r²SCAN+rVV10 run on B4H16Pa (space group I-42m, no. 121) finished: calculated band gap = 0.0 eV
hybrid DFT (HSE06) run on ordered LiMg0.5Cd0.5Sb (space group P-4m2, no. 115) finished: calculated band gap = 1.6 eV
DD-r²SCANH run on cotunnite-type CaCl2 finished: calculated band gap = 8.1 eV [experiment: CaCl2 (Pnnm): band gap 10.5 eV (single crystal, XPS and quantum yield)]
hybrid DFT (HSE06) run on CrMnO4Zn (space group C2/c, no. 15) finished: calculated band gap = 2.8 eV
DFT (PBEsol) run on CuKRb2Se2 (space group R3m, no. 160) finished: calculated band gap = 1.6 eV
DFT (r2SCAN) run on AgO3Ta (space group Pnma, no. 62) finished: calculated band gap = 2.3 eV
r²SCAN+D4 run on O17P8 (space group P1, no. 1) finished: calculated band gap = 5.3 eV
DD-r²SCANH run on CsCl-type FK finished: calculated band gap = 12.6 eV [experiment: FK (Fm-3m): band gap 10.8 eV]